DFT results

We ran PBE+U on VHfO4 (space group Cmmm) and found that its calculated band-gap energy is 1.59 eV. When RuOsAs4 (space group P2/m) (+0.75% axial strain in the [001] direction) is calculated with GLLB-SC, the calculated band-gap energy is 0.76 eV. We ran DFT-PBEsol on ZrHfSr2O6 (space group Pmm2) and found that its calculated band-gap energy is 3.48 eV. We ran DFT-PBEsol on Re7Ta3 (space group P3m1) (at a pressure of 2 GPa) and found that its calculated band-gap energy is 0.00 eV. When fluorite SiO2 is calculated with GW (G0W0@PBE), the calculated band-gap energy is 3.35 eV. Experiment gives SiO2 (phase not stated) a band gap of 9.0 eV (indirect). We ran DFT-r2SCAN on ScIn3N4 (space group P3m1) and found that its calculated band-gap energy is 0.88 eV. When In2Al2PBi3 (space group Pmm2) is calculated with PBE0, the calculated band-gap energy is 0.00 eV. We ran PBE0@PBE on In4Se3S (space group P3m1) (under +6.75% shear between [11-20] and [0001]) and found that its calculated band-gap energy is 1.80 eV. When WZrC (space group P42/mcm) is calculated with DFT-PBEsol, the calculated band-gap energy is 0.00 eV. When NaLaTi2O6 (space group I-42m) (+2.4% biaxial strain in the (100) plane, other dimensions held) is calculated with DFT-PBEsol, the calculated band-gap energy is 1.90 eV. We ran DFT-PBE on Cd2Zn6S5Se3 (space group P3m1) (+0.5% biaxial strain in the (11-20) plane) and found that its calculated band-gap energy is 0.82 eV. When a sheet of SiP (+2% biaxial strain in its plane) is calculated with DFT-PBEsol, the calculated band-gap energy is 1.66 eV. We ran DFT-PBEsol on Al2ScYO6 (space group P21/c) and found that its calculated band-gap energy is 3.23 eV. When PbCaS2 (space group P4/mmm) is calculated with HSE06@PBE, the calculated band-gap energy is 1.17 eV. We ran HSE06@PBE on SnCO4 (space group Cc) and found that its calculated band-gap energy is 3.35 eV. We ran HSE06@PBE on ZnSr2TeO6 (space group C2/m) and found that its calculated band-gap energy is 3.35 eV. When ZnSr2TeO6 (C2/m) is measured, the band gap is 4.14 eV (powder, 298 K, diffuse reflectance).